DFT results

compound  symmetry  case  method  remark  lowest direct QP gap from one-shot GW starting from r2SCAN [eV]  minimum direct gap minus fundamental gap from G0W0 on top of r2SCAN [eV]  lab value
half-Heusler ScPtSb  F-43m  start: r²SCAN  G0W0@r²SCAN  -  1.29  0.46  -
Mg2GeSiP4  I-4, no. 82  start: r²SCAN  G0W0@r²SCAN  -  2.31  0.00  -
SrBaI4  P212121, no. 19  start: r²SCAN  G0W0@r²SCAN  -  6.04  0.00  -
TlDy15O25  P1, no. 1  start: r²SCAN  G0W0@r²SCAN  4f levels left out  4.78  0.08  -
Pb3O4  P42/mbc  start: r²SCAN  G0W0@r²SCAN  -  2.67  0.07  -
Se8S  C2, no. 5  start: r²SCAN  G0W0@r²SCAN  -  1.95  0.15  -
Be4Zn2SeS5  Cm, no. 8  start: r²SCAN  G0W0@r²SCAN  -  4.69  0.29  -
KVO2(OH)2  P212121  start: r²SCAN  G0W0@r²SCAN  -  6.78  0.03  -
Zn2AsO5H  P-1, no. 2  -  G0W0@r²SCAN  -  5.53  0.10  -
calcium tungstate  I41/a, no. 88  start: r²SCAN  G0W0@r²SCAN  -  6.55  0.00  -
zinc metaarsenite  P21/c, no. 14  start: r²SCAN  G0W0@r²SCAN  -  6.06  0.18  -
SnF3  C2/c  start: r²SCAN  G0W0@r²SCAN  -  6.87  0.00  -
antifluorite distrontium silicide  -  start: r²SCAN  G0W0@r²SCAN  -  1.00  0.00  -
Al3InZn2Se8  C2, no. 5  start: r²SCAN  G0W0@r²SCAN  -  3.20  0.00  -
zinc germanium phosphide  P-42c, no. 112  start: r²SCAN  G0W0@r²SCAN  -  1.39  0.36  ZnGeP2 (chalcopyrite, I-42d): smallest direct gap = 2.37 eV (298 K)
TaIrO4  I41md, no. 109  start: r²SCAN  G0W0@r²SCAN  -  2.30  0.00  -
GaCdLiS3  Cc, no. 9  start: r²SCAN  G0W0@r²SCAN  -  3.98  0.00  -
GaIn2As3  Imm2, no. 44  start: r²SCAN  G0W0@r²SCAN  -  0.49  0.00  -
KZn2RhSe4  P-3m1  start: r²SCAN  G0W0@r²SCAN  -  2.22  0.28  -
Ga5Be2P5Se2  Imm2, no. 44  start: r²SCAN  G0W0@r²SCAN  -  2.55  0.05  -
Y2VO8P  I-4m2, no. 119  -  G0W0@r²SCAN  -  5.87  0.00  -
rock-salt BaO  Fm-3m  start: r²SCAN  G0W0@r²SCAN  -  3.85  0.00  smallest direct gap = 3.98 eV (NaCl type, single crystal, 2 K, direct gap at X point)
alpha-molybdenum ditelluride  -  start: r²SCAN  G0W0@r²SCAN  -  1.28  0.22  smallest direct gap = 1.06 eV (spectroscopic ellipsometry)
HgBa2Se2  P4/nmm, no. 129  start: r²SCAN  G0W0@r²SCAN  -  2.37  0.98  -